Compound & Space group & System & Functional & Remark & Result & lab value \\
\hline
In$_{4}$Sb$_{3}$As & P$\bar{4}$3m & Sn substituting for Sb & the study of a defect (r²SCAN+rVV10, against HSE06's band edges) & - & defect's formation energy in mid-gap, under the growth that favours it 0.57 eV & - \\
BN & P6$_{3}$/mmc & - & HSE06+D3 & - & net magnetic moment 0.00 μB/atom & - \\
Ge$_{3}$TeSe$_{2}$ & P3m1 & wavelength: 589 & HSE06 with independent particles, at long wavelengths & - & long-wave refractive index by independent particles on HSE06's bands 4.64; long-wave birefringence by independent particles on HSE06's bands 0.367 & - \\
TaCu$_{2}$LaBa$_{2}$O$_{8}$ & P4/mmm & - & DFT (r2SCAN) & - & volume 13.6 Å³/atom & volume 13.55 Å³/atom (diffraction) \\
cubic SrTiO3 & Pm-3m & interstitial Na & a hydrogen-like model (on r²SCAN's band mass) & a hydrogen-like estimate & defect's donor level, below the conduction-band bottom 0.00 eV; defect's deepest level, from the nearer band edge 0.00 eV & - \\
MoNiSr$_{2}$O$_{6}$ & I4/m & - & r²SCAN+U+rVV10 & - & largest atomic moment 1.70 μB; magnetisation 0.00 T; lead of parallel spins over the best other order -18 meV per magnetic atom & ordered moment 1.88 μB (for Ni, 20 K, neutron powder diffraction) \\
Sc2ZrAg & P4/mmm & (111) surface & DFT (r2SCAN) & - & work function 3.26 eV & - \\
CdPb$_{2}$I$_{6}$ & P$\bar{3}$1m & - & r²SCAN+rVV10 (on a learned potential's structures, which DFT didn't relax again where its forces were small, with any size correction from that potential's own relaxations) & - & migration barrier for I by vacancies along the easiest path 0.46 eV & - \\
Zr$_{2}$HfO & C2/c & - & DFT (r2SCAN) & - & formation energy -1.50 eV/atom & - \\
GaZnAgS$_{3}$ & Cm & - & DFT (r2SCAN) & - & density 4.49 g/cm³; energy above competing phases 22 meV/atom; cohesive energy 3.39 eV/atom & - \\
Sn$_{2}$Pd$_{4}$Ca & P4$_{2}$/mnm & - & DFT (r2SCAN) & - & net magnetic moment 0.00 μB/atom & - \\
Ni$_{16}$Sc$_{6}$Si$_{7}$ G-phase & - & - & DFT (r2SCAN) & - & volume 12.6 Å³/atom & - \\
TcSc$_{2}$ & I4/mmm & - & DFT (r2SCAN) & - & shear modulus 13 GPa; Young's modulus 38 GPa & - \\
(001) Zn$_{2}$Ag$_{9}$Sr surface & I4$_{1}$/amd & - & DFT (PBEsol) & - & surface energy 0.99 J/m2 & - \\
Zn8MoP8Se7S16 & Cm & - & r²SCAN+D4 & - & volume 21.2 Å³/atom & - \\
TiZr$_{15}$O$_{32}$ & P1 & - & r²SCAN0 & - & computed band gap 5.87 eV & - \\
Rb$_{5}$O$_{2}$F & Cmcm & - & DFT (r2SCAN) & - & elongation of the equilibrium shape 1.046; flatness of the equilibrium shape 1.44; mean surface energy of the equilibrium shape 0.17 J/m²; formation energy of a 5 nm particle -1.410 eV per atom & - \\
(001) Rh$_{3}$Ni$_{3}$Hf$_{2}$ surface & Pmmm & - & DFT (r2SCAN) & - & surface energy 2.57 J/m2 & - \\
La2ZnO4 & Pnma & - & r²SCAN+rVV10 & - & formation energy -3.09 eV/atom & - \\
mullite-type Mn$_{2}$GdO$_{5}$ & - & - & DFT (r2SCAN) & - & volume 11.1 Å³/atom & volume 11.14 Å³/atom (diffraction) \\
PbAgSbTe$_{3}$ & P3m1 & - & r²SCANh & - & computed least direct gap 0.99 eV; density 7.39 g/cm³; energy above competing phases 39 meV/atom & - \\
Mg$_{2}$SrO$_{3}$ & Immm & - & DFT (r2SCAN) & - & volume 12.2 Å³/atom & - \\
RaGe4O9 & P321 & - & DFT (r2SCAN) & - & formation energy -2.08 eV/atom & - \\
AgCu$_{7}$ & Pmmm & - & BEEF-vdW & - & volume 13.2 Å³/atom & - \\